| Compound | Space group | System | Functional | Result | measured |
|---|---|---|---|---|---|
| tetragonal MoIr | #123 | - | HSE12s | electronic density of states near the Fermi level (within about 0.2 eV) 0.362 states/eV per atom; average Fermi velocity 9.642 10⁵ m/s | - |
| trigonal HfSeTe | #156 | - | DFT-LDA | electronic density of states near the Fermi level (within about 0.2 eV) 0.198 states/eV per atom; average Fermi velocity 3.479 10⁵ m/s | - |
| orthorhombic MnPd5 | #65 | - | optB88-vdW | electronic density of states near the Fermi level (within about 0.2 eV) 1.113 states/eV per atom; spin polarisation of the electronic states near the Fermi level 6.79 %; maximum atom-resolved spin moment 4.038 μB | - |
| fct CoPt | - | -2% uniaxial strain along [001] | r2SCAN meta-GGA | electronic density of states near the Fermi level (within about 0.2 eV) 0.785 states/eV per atom; average Fermi velocity 4.417 10⁵ m/s; spin polarisation of the electronic states near the Fermi level -63.82 %; maximum atom-resolved spin moment 2.153 μB; strain energy per atom 3.598 meV/atom; uniaxial stress σ (positive in tension) -4.275 GPa | CoPt (P4/mmm): ordered moment = 1.7 μB (for Co, on a powder) |
| trigonal ZrNi2P2 | #164 | - | DFT (PBEsol) | electronic density of states near the Fermi level (within about 0.2 eV) 0.730 states/eV per atom; shear modulus (VRH average) 75.87 GPa; aggregate Young's modulus Y (VRH) 199.0 GPa; C11 272.8 GPa; C12 112.6 GPa; C13 134.0 GPa | - |
| orthorhombic TaVPt6 | #65 | +1.6% biaxial strain in the (001) plane | HSE12s | electronic density of states near the Fermi level (within about 0.2 eV) 0.438 states/eV per atom; spin polarisation of the electronic states near the Fermi level 16.31 %; maximum atom-resolved spin moment 1.914 μB; strain energy per atom 42.99 meV/atom; average in-plane stress (σxx + σyy)/2 (tensile > 0) 7.343 GPa | - |
| Ti3Se2 | I4/mmm | on the lattice of Hf3Se2 | HSE06 hybrid DFT | electronic density of states near the Fermi level (within about 0.2 eV) 0.357 states/eV per atom | - |
| B2 InLa | - | - | r²SCAN-L | electronic density of states near the Fermi level (within about 0.2 eV) 0.522 states/eV per atom; average Fermi velocity 3.699 10⁵ m/s | - |